Hf3Pd2Zn (P4mm) by DFT (LDA) → DOS within ~0.2 eV of EF 0.811 states/eV per atom
tetradymite-type Sb2SeTe2 (R-3m), at 3 GPa by r2SCAN+D3(BJ) → lowest zone-centre optic mode frequency (negative when imaginary) 51.37 cm⁻¹
manganese disulfide (MnS2) (R-3m), under biaxial strain of +2.4% in the (0001) plane by r2SCAN+rVV10 → strain component in the direction normal to (0001) -1.342 %
PtS (P42/mmc), +2% uniaxial strain along [100] by DFT (r2SCAN) → atomic volume 19 A^3/atom [lab value: unstrained PtS (P42/mmc): volume 18.36 Å³/atom (diffraction)]
Pb3SnSe4 (R-3m), -3% biaxial strain in the (0001) plane by GFN1-xTB (tight binding) → lowest zone-centre optic mode frequency (negative when imaginary) -39.25 cm⁻¹
Ti2FeH2 (I4/mmm) by SevenNet-l3i5 (machine-learned potential) (remark: without LO-TO splitting) → ω_max(Γ) 1275 cm⁻¹
orthorhombic tungsten trioxide (Pbcn), at a pressure of 9 GPa by DFT-PBEsol → lowest zone-centre optic mode frequency (negative when imaginary) -90.35 cm⁻¹
ordered In0.4Sc0.6N (C2/m) by LC-ωPBE → calculated smallest valence-to-conduction band gap at the same k-point 7.383 eV